With PBE, we obtain for PdS2 in Pa-3 (on the lattice of PdSe2) (remark: without LO-TO splitting) a maximum zone-center phonon frequency (no LO-TO splitting) of 436 cm^-1. Measurements on PdS2 (Pbca) find a highest zone-centre phonon of 482 cm⁻¹ (film, 10 nm, polarized Raman).